Mg2Y3Al in P-3m1 by PBEsol → C33 121.9 GPa, C44 27.57 GPa, VRH Poisson's ratio 0.245, longitudinal acoustic velocity (polycrystalline average) 4.993 km s⁻¹, aggregate shear-wave velocity V_S 2.902 km s⁻¹, θ_D from elastic constants 327.9 K
Au2Mn in I4/mmm by LDA → average DOS within approximately ±0.2 eV of the Fermi level 0.327 states/eV per atom, mean magnitude of the group velocity on the Fermi surface 7.517 10⁵ m/s, near-E_F spin polarization -3.80 %, largest local spin magnetic moment μ_spin 3.712 μ_B [observed: ordered moment = 3.6 μB (powder, for Mn, 0 K, neutron diffraction)]
ilmenite-type ZnSiO3 in R-3, +1.2% uniaxial strain along [0001] by r²SCAN (remark: doubtful) → hole eff. mass (directional harmonic avg.) 2.257 mₑ
Cr2Co3Ir3 in Fmmm, uniaxial strain ∥ [100]: +1.5% by PBEsol (remark: doubtful) → lattice parameter a 7.248 Å, unit-cell edge length b 7.288 Å, c-axis lattice parameter 7.315 Å, density 14.74 g/cc, average distance from each atom to its closest neighbor 2.570 Å, minimum distance from Cr to its nearest neighbors 2.570 Å
C6Br4S4 in P21/c by r2SCAN+D3(BJ) → frequency of the lowest Γ-point optical mode (negative values denote imaginary frequencies) 12.86 cm-1
Ti3Ir in Fm-3m by HSE06 (remark: not the ground state) → average DOS within approximately ±0.2 eV of the Fermi level 0.207 states/eV per atom, near-E_F spin polarization -48.61 %, G_VRH 96.90 GPa, VRH Young's modulus 246.8 GPa, largest local spin magnetic moment μ_spin 1.588 μ_B, energy relative to the Pm-3n phase -100.4 meV per atom
Ga7N3As3Sb in Imm2, +1% uniaxial strain along [100] by PET-MAD-S 1.6 (machine-learned potential) → strain-induced change in total energy 0.592 meV per atom, stress along the uniaxial loading direction (positive for tension) 1.129 GPa
C6H2B2Cl2O4 in P-1, pressurized to 2 GPa by rVV10 (remark: doubtful) → hole eff. mass (directional harmonic avg.) 1.450 mₑ
RbSrSb in P63/mmc by LDA → G_VRH 21.67 GPa, VRH Young's modulus 52.77 GPa, C11 62.84 GPa, C12 22.52 GPa, C13 16.18 GPa
Pd6TlSb in P4/mmm by r²SCAN → theoretical band gap 0.00 eV
rock salt molybdenum mononitride by HSE06 → theoretical band gap 0.00 eV [observed: band gap = 0 eV (B1, a metal, no gap)]
U2Ta in P6/mmm by PET-MAD-S 1.6 (machine-learned potential) → average volume per atom 19.2 Å^3/atom